DFT results

Crystal, Symmetry, Case, Theory, Result, experiment
MnMoN2, #187, pressure: 6 GPa, HSEsol, highest spin moment of any atom 2.978 μ_B, -
CoSbO3, #99, -, rev-vdW-DF2, highest spin moment of any atom 2.530 μ_B, -
rutile-type cobalt fluoride, -, biaxially strained by -4.5% in the (001) plane, HSEsol, highest spin moment of any atom 2.759 μ_B, "unstrained CoF2 (rutile, P42/mnm): ordered moment 2.57 μB (powder, for Co, neutron diffraction)"
V2Ag5O6, #162, -, DFT-r2SCAN, highest spin moment of any atom 1.050 μ_B, -
rhombohedral chromium(III) bromide, -, biaxially strained by -1.5% in the (0001) plane, PBE0, highest spin moment of any atom 3.093 μ_B, "unstrained CrBr3 (rhombohedral BiI3 type, R-3): ordered moment 2.83 μB (for Cr, polarized neutron diffraction)"
MgFe10ZnO16, #8, -, DFT-r2SCAN, highest spin moment of any atom 4.080 μ_B, -
Cs2MnTe2, #72, "uniaxial ε_[010] = -4.5%, ε_⊥ = 0", DFT-r2SCAN, "highest spin moment of any atom 4.381 μ_B; energy relative to the unstrained structure 9.902 meV atom⁻¹; uniaxial stress (+ tensile, − compressive) -1.666 GPa", -
Fe6InO8, Fm-3m, -, PBE+U, highest spin moment of any atom 3.700 μ_B, -
manganese(II) telluride (MnTe), #119, -, WC, highest spin moment of any atom 4.051 μ_B, "MnTe (NiAs type, P63/mmc): ordered moment 5 μB (for Mn)"
SnMnBO4, #62, -, PBE+U, highest spin moment of any atom 3.900 μ_B, -
CsYCoF6, #11, -, DFT-r2SCAN, highest spin moment of any atom 2.710 μ_B, -
YBiCr2O6, #146, "under biaxial strain of +3.6% in the (0001) plane, other dimensions fixed", DFT-PBE, highest spin moment of any atom 2.744 μ_B; energy relative to the unstrained structure 32.97 meV atom⁻¹; average in-plane stress (tensile positive) 10.76 GPa, -